A (010) film of CdNiF4 (about 10 Å thick ({110} on the underlying tetragonal axes), with H for the outermost F) was studied in r2SCAN meta-GGA (remark: doubtful), where its ionization potential (IP) equals 5.2 eV.
Within HSE06 hybrid DFT, A15 V3Ge (space group Pm-3n, no. 223) is found to have an electronic density of states near the Fermi level (within about 0.4 eV) of 0.881 states/eV per atom.
A neutral F interstitial in VB2F8 (space group C2/m) (33-atom cell) was studied in HISS, where its calculated electronic gap between occupied and empty levels equals 3.556 eV, its net spin magnetisation per cell equals 8 Bohr magnetons and its max. atomic spin moment ms equals 2.477 Bohr magnetons.
BiSO (space group I4/mmm, no. 139) was studied in r2SCAN+D3(BJ)-ATM, where its electron effective mass m* equals 0.35 m0.
A 2D sheet of ZrSnS4 was studied in DFT (PBEsol), where its electron affinity (EA) equals 6.3 eV.
In experiments on NiFe (alloy, Fm-3m), the saturation moment per atom is 1.64 μB (magnetic induction). Within r2SCAN meta-GGA, NiFe (space group P4/nmm, no. 129) is found to have a magnetic moment of 1.7 Bohr magnetons per atom.
Within MACE-MPA-0 (machine-learned potential), BaMg2AgGa (space group I4mm) is found to have a min. optical phonon freq. at Γ (imag. as negative) of 75.68 1/cm.
Within r2SCAN meta-GGA, Cu substituting for Au in HfAuN (space group R-3m) (1 in 8) is found to have a ΔE_sub of 1.2 eV.
Within r2SCAN-L, Ag4Au5Cu6 (space group R3, no. 146) is found to have an electronic density of states near the Fermi level (within about 0.4 eV) of 0.301 states/eV per atom.
Within r2SCAN meta-GGA, neutral antisite tin on the gold sublattice (4-fold site) in BaAu2AlSn (space group P4/nmm, no. 129) (simulation box of 30 atoms) is found to have an average outward relaxation of the first-neighbor shell around the defect of 0.141 Å and a max. displacement of host atoms of 0.176 Å.
Within HSE06 hybrid DFT, ordered Ba0.2Ca0.8Se (space group C2/m, no. 12) is found to have an E_form of -2.2 eV atom⁻¹.
The (010) surface of Sr2Pt2In (space group C2/c, no. 15) (thickness t = 11.9 Å) was studied in r2SCAN+SOC, where its electron work function equals 3.0 eV.
A (100) film of CsRbCaCl4 (about 8 Å thick, with Ba for the outermost Ca) was studied in HSE06 hybrid DFT, where its calculated min. direct gap equals 5.650 eV.
Zr4ZnSb (space group P4/mcc, no. 124) was studied in DFT (PBEsol), where its E_form equals -0.4 eV atom⁻¹.
The (100) surface of Ir2Si (space group Pnma, no. 62) (thickness t = 5.3 Å) was studied in DFT (PBEsol), where its surface energy γ equals 2.6 J m⁻².
Within r2SCAN meta-GGA, ordered Ti2PtSi1.5Ge0.5 (space group Amm2, no. 38) is found to have an incompressibility of 176 GPa.